Calculated properties

According to r2SCAN+U, olivine FeLiAsO$_{4}$ has a modulus of rigidity of 44 GPa and a Young modulus of 114 GPa. According to r²SCAN, Fe5Co6Al [Immm] has a total magnetic moment per atom of 2.1 μB/atom. According to G0W0@r2SCAN, ordered Mg$_{0.5}$Hg$_{0.25}$Zn$_{0.25}$Se [No. 121] has a computed target G0W0 bandgap for the scissors-shifted spectrum of 2.55 eV and a computed G0W0 band gap of 2.55 eV. According to r²SCAN, RuNb$_{2}$B$_{2}$ [No. 128] has a second-highest principal plasma energy divided by the highest of 1, a flat-surface solar absorptance of 42 %, a visible light transmittance of a film 10 nm thick of 19 %, a localised surface plasmon Q factor (−ε$_{1}$/ε$_{2}$) for 633 nm light of 0.00, a reflectance at 633 nm of 54 % and a polarised reflectance contrast ΔR at 633 nm of 6 points. At the perturbation theory (r2SCAN) level, MgAg$_{2}$GeS$_{4}$ [No. 7] (temperature: 900, bands: hse06, carriers: electrons, doping: 19) shows a high-frequency dielectric constant ε$_{∞}$ used in the AMSET calculation of 5.6. At the r²SCAN level, GaTa$_{4}$Si [No. 124] shows a total magnetic moment per atom of 0.0 μB/atom. At the r²SCAN level, Al$_{10}$Mn$_{2}$Ca [No. 69] shows a volume of 16 Å³/atom. At the r2SCAN+rVV10 level, ordered GeTe$_{0.5}$Se$_{0.5}$ [No. 160] (temperature: 300) shows a max. principal κ$_{L}$ (300 K, BTE, r2SCAN) of 2.87 W m-1 K-1, a lattice contribution to the thermal conductivity at room temperature (directional average, single isotope per element, r2SCAN + BTE) of 2.41 W m-1 K-1, a proportion of heat-carrying phonon scattering due to four-phonon interactions in an r2SCAN BTE calculation at room temperature of 11.0 %, a phonon mean free path at 50% cumulative lattice thermal conductivity at room temperature (BTE, r2SCAN) of 9.6 nm, a r2SCAN phonon thermal conductivity in the a direction at room temperature from Boltzmann transport theory of 2.87 W m-1 K-1 and a lattice contribution to the thermal conductivity along b at room temperature (Boltzmann transport, r2SCAN meta-GGA) of 2.87 W m-1 K-1. In experiments on GeTe0.5Se0.5 (alloy, R3m), the thermal conductivity is 1 W/(m K) (300 K, less the electrons' part). According to r2SCAN's bands with HSE06's correction to the gap (with spin-orbit coupling), Cd$_{3}$Te$_{2}$Se [No. 9] (temperature: 600, carriers: holes, doping: 19) has a computed electronic band gap E$_{g}$ with SOC included of 1.26 eV. At the r2SCAN+rVV10 level, the (013) face of CrTeBr [No. 59] shows a surface energy γ of 0.3 J m⁻². According to r²SCAN, Nb$_{3}$Li$_{4}$TeO$_{12}$ [No. 1] has a ρ of 4.88 g/cc, a formation energy with respect to competing phases of 49 meV atom⁻¹, an E$_{coh}$ of 5.52 eV per atom and an electronic density of states at the Fermi level N(E$_{F}$) of 0.14 per eV per atom. At the HSE level, Zn5Te4S [I-4] shows a computed direct band gap of 2.31 eV. At the r²SCAN level, Ba3BiN [P63/mmc] (temperature: 600, carriers: holes, doping: 19) shows a ratio of the maximum p-type power factor along the best axis to the worst-axis power factor at the same carrier concentration (AMSET, 600 K) of 2.1, a peak p-type ZT at 600 K with an assumed lattice thermal conductivity of 0.23, a hole deformation potential of 1.6 eV and a high-frequency dielectric constant ε$_{∞}$ used in the AMSET calculation of 9.7. According to HSE, C$_{6}$O$_{2}$F$_{4}$ [No. 14] has a computed direct band gap of 2.80 eV. According to Boltzmann equation in the hybrid HSE06+D3, BiSbSeBr [R-3m] (remark: relaxed again to a c axis 10% shorter than its try's) has a coherence fraction κ$_{C}$/κ$_{L}$ at room temperature (HSE06, BTE) of 3.51 % and an avg. phonon linewidth/frequency (300 K, BTE, HSE06) of 2.24 %. At the r²SCAN level, SnPd$_{2}$Ba [No. 62] shows an E$_{f}$ of -0.7 eV per atom. At the r2SCAN, from the Fermi surface level, SnTi$_{2}$N [No. 194] shows a directionally averaged Drude plasma energy of 5.05 eV. At the G0W0@r2SCAN level, Sc$_{3}$YO$_{6}$ [No. 206] (gap: G0W0) shows a minimum vertical gap from one-shot GW before the excitonic correction of 6.32 eV. According to AMSET without the carriers' screening of phonons (r2SCAN's bands fitted to HSE06's, with spin-orbit coupling), perovskite InBiO$_{3}$ [No. 33] has a relative contribution of polar optical phonons to electron scattering in the pure crystal at 900 K of 93 %, a thermoelectric power factor (PF) anisotropy ratio, best/worst axis, with electron doping optimised for the best axis (AMSET, T = 900 K) of 1.9, a (S²σ)_max along the best-performing axis (n-type, T = 900 K, AMSET) of 2.7 μW/(cm K²), an electrical conductivity at an electron concentration of 10¹⁹ cm⁻³ and 900 K (AMSET) of 1 S/cm and a μ$_{n}$ from AMSET at 900 K and 10¹⁹ electrons/cm³ of 1 cm²/(V s). According to r2SCAN+rVV10, the (11$\bar{1}$) face of ordered Mg$_{0.5}$Cd$_{0.5}$Te$_{0.75}$Se$_{0.25}$ [No. 5] has a surface energy γ of 0.4 J m⁻². At the r²SCAN level, V$_{2}$Mg$_{4}$O$_{9}$ [No. 165] shows a bulk modulus B of 169 GPa. At the r²SCAN level, InZr$_{2}$Sc [No. 139] shows a width of the spectral range with hyperbolic behavior of 0.00 eV, a C* of 4, a CIE 1976 lightness (L*) of 79.8, a CIELAB a* of 4, a CIELAB b* of 1 and a minimum principal-axis plasma energy ħω_p,min of 2.19 eV. According to r²SCAN, the (121) face of SnNi$_{4}$ [No. 74] has a surface energy γ of 1.6 J m⁻². At the MPB, on r2SCAN with the gap of HSE06 level, ordered PbZr$_{0.5}$Ti$_{0.5}$O$_{3}$ [No. 146] shows a lower wavelength bound of a waveguide's anomalous-dispersion regime of 614 nm. According to r²SCAN, Ni$_{4}$NbP$_{2}$ [No. 136] has a modulus of rigidity of 93 GPa and a Young modulus of 247 GPa. At the Boltzmann equation in r2SCAN+rVV10, with Te's mass set to 79 level, Mg3Te2S [Cc] (temperature: 300, grain: 20, mass of: Te, mass: 79.0) shows an average lattice thermal conductivity at room temperature (BTE, r2SCAN) with the atomic mass of one element changed of 8.49 W m-1 K-1, a maximum directional κ$_{L}$ at room temperature from the r2SCAN phonon Boltzmann transport equation with one element's mass modified of 9.14 W m-1 K-1, a smallest principal component of the lattice thermal conductivity tensor at room temperature from the Boltzmann transport equation with r²SCAN and a modified mass for one element of 7.70 W m-1 K-1, a κ$_{lat}$ anisotropy ratio (max/min) at room temperature from the r2SCAN phonon BTE with mass substitution on a single element of 1.19, a direction-averaged κ$_{L}$ at room temperature without isotope scattering (r2SCAN phonon BTE, modified atomic mass for one element) of 8.70 W m-1 K-1 and a mean relative phonon linewidth at room temperature (BTE, r2SCAN, one element's mass changed) of 0.96 %. According to r2SCAN with the gap of HSE06, with independent particles, Zr$_{2}$La$_{2}$O$_{7}$ pyrochlore has an imaginary part of the film's refractive index at 365 nm of 0.00 and an index of refraction of the film at 365 nm of 2.14. According to HSE06 with spin-orbit coupling where it matters, averaged at 300 K, over all directions, scheelite WSrO$_{4}$ [No. 88] has a HSE06 mean hole effective mass m$_{h}$* of 3.69 m_e. According to r²SCAN, AlCo$_{6}$Sc$_{12}$ [No. 204] has a ρ of 4.25 g/cc, a formation energy with respect to competing phases of 55 meV atom⁻¹, an E$_{coh}$ of 4.42 eV per atom and an electronic density of states at the Fermi level N(E$_{F}$) of 0.68 per eV per atom. At the r²SCAN level, low clinoenstatite MgSiO$_{3}$ shows a modulus of rigidity of 79 GPa and a Young modulus of 192 GPa. Experiment gives MgSiO3 (Pnma) a shear modulus of 177 GPa (Brillouin scattering). Experiment gives MgSiO3 (phase not stated) a Young's modulus of 90 GPa (ceramic). According to the bands' velocities (r2SCAN, with PBEsol's spin-orbit correction), W$_{3}$Ta$_{4}$Ti [No. 123] (spin-orbit: if heavy) has a plasma frequency ω$_{p}$ (r²SCAN, with any spin-orbit correction) of 6.11 eV. According to PBEsol, with HSE06's band energies, chalcopyrite LiInSe2 [I-42d] has a relative contribution of acoustic phonons to the resistivity for conduction electrons, to the nearest 5 per cent of 0.00 %, an electron transport lifetime τ$_{tr}$ of 34 fs, a best-axis electron mobility from a full-matrix-element calculation of 240 cm²/(V s), a magnitude of the Seebeck coefficient at an electron concentration of 10¹⁸ cm⁻³ in that model of 290 uV/K, a HSE06 electron DOS effective mass of 0.25 m_e and a basal-plane electron mobility (tetragonal, trigonal or hexagonal crystal) of 240 cm²/(V s).